DFT results

Crystal, Space group, System, Functional, Remark, Static dielectric constant κ, observed
CaSnSb2O8, C2/m, -, DFT (PBEsol), doubtful: it relaxed to a cell whose proportions differ from the given one's by over 8%, 12.8, -
rhombohedral perovskite lanthanum aluminum oxide, -, -, DFT (PBEsol), -, 26.6, "static permittivity = 24 (rhombohedral perovskite, approximate value)"
Mg3SSeTe, Imm2, -, DFT (PBEsol), -, 7.5, -
BiRbSTe, "R3m, No. 160", -, DFT (PBEsol), -, 31.3, -
Zn2SiO4, I-42d, -3% uniaxial strain along [001], DFT (PBEsol), -, 9.5, "unstrained Zn2SiO4 (R-3): static permittivity = 6.6 (polycrystal, millimetre-wave dielectric measurement)"
double perovskite BYNO, -, uniaxial strain ∥ [111]: +1%, DFT (PBEsol), doubtful, 84.8, unstrained Ba2YNbO6 (Fm-3m): static permittivity = 33 (at 1 MHz)
HgKRbTe, "F-43m, No. 216", -, DFT (PBEsol), -, 14.5, -
MgNaSbCl6, "P312, No. 149", -, DFT (PBEsol), -, 10.2, -
RbVP2O8, C2/m, -, DFT (PBEsol), doubtful, 22.2, -
LiIO3, P63, -, DFT (PBEsol), -, 8.9, static permittivity = 6.6 (for longitudinal-wave transducer element)
Na9PTe3, "Pm-3m, No. 221", -, DFT (PBEsol), doubtful, 13.7, -
orthorhombic KCNS, -, "+3% [100] uniaxial strain, lateral dimensions fixed", DFT (PBEsol), -, 6.7, "unstrained KCNS (Pbcm): static permittivity = 7.9 (295 K, dielectric measurement at 2 MHz)"
SrCu2S2, I4/mmm, -, DFT (PBEsol), doubtful, 24.1, -
Lu3NbO7, Pnma, -, DFT (r2SCAN), -, 24.9, -
PbPdTi, "F-43m, No. 216", -, DFT (PBEsol), doubtful, 31.9, -
Al3GaP4, "Pmm2, No. 25", -, DFT (PBEsol), -, 11.1, -